Computed values

orthorhombic Nb4W2TaMo3 (No. 38); GGA-PBE; DOS near EF (about ±0.4 eV): 0.709 states/eV per atom; ΔH_mix relative to Nb2WMo2 (Fmm2) and Nb2WTa2 (Fmm2): -27.89 meV/atom
monoclinic Sn2Ge3 (No. 12); MACE-MPA-0 (machine-learned potential); volume per atom: 27.8 A^3/atom
orthorhombic Fe2RhCo (No. 63); LDA (VWN); magnetization M: 2.13 μB/atom
orthorhombic Si4C3Ge (No. 38), In-for-Si substitution (In_Si) (next to 4 C), 1 in 16; LDA; DOS near EF (about ±0.4 eV): 0.078 states/eV per atom
monoclinic hafnium titanate (No. 7); LDA (remark: doubtful: it includes the strain energy of another functional's geometry); enthalpy of formation: -3.71 eV per atom [expt.: HfTiO4 (orthorhombic alpha-PbO2 type, disordered, Pbcn): formation enthalpy -2034 kJ/mol, or -3.513 eV/atom (powder, 298 K, oxide-melt solution calorimetry with tabulated oxide enthalpies)]
rock-salt nickel oxide, (001) facet, 4.1 Å film; GGA-PBE (remark: not the ground state); work function: 4.09 eV [expt.: NiO (Fm-3m): work function 6.3 eV (photoemission spectroscopy)]
tetragonal Fe2CoPd (No. 123); EAM (force field) (remark: without LO-TO splitting); top zone-centre optical mode: 283 cm^-1
orthorhombic magnesium germanium nitride (No. 33), C-for-N substitution (C_N) (site 2 of 2), 12.5% C; HSE06@PBE; computed max. energy gap near EF: 1.961 eV; computed HOMO-LUMO energy gap ΔEHL: 1.621 eV; total spin moment ms of the cell: 1 Bohr magnetons; maximum spin magnetic moment on a single atom: 0.222 Bohr magnetons [expt.: MgGeN2 (Pna21): band gap 4.28 eV (film, optical transmittance)]
rhombohedral In3AlO6 (No. 146), neutral Li interstitial defect (Li_i), 40-atom cell, from the pure elements; GGA-PBEsol; ΔEf: -0.26 eV
Si2GeSn (R3m), (11-20) surface, 10.3 Å film, hydrogen-capped; PBE+D3(BJ); EA: 3.48 eV
β-TaNO (P21/c); GGA-PBE; lattice parameter a: 5.008 Å; b-axis length: 5.066 Å; length of lattice vector c: 5.226 Å; crystal density: 10.72 g/cm³; mean nearest-neighbor separation: 2.036 Å; conventional unit cell angle β: 99.71 deg [expt.: a = 4.967, b = 5.035, c = 5.183 Å (baddeleyite (monoclinic), 300 K, powder XRD, on the paper's own axes)]
cubic Hf3NbN4 (No. 221); RPBE; DOS near EF (about ±0.4 eV): 0.409 states/eV per atom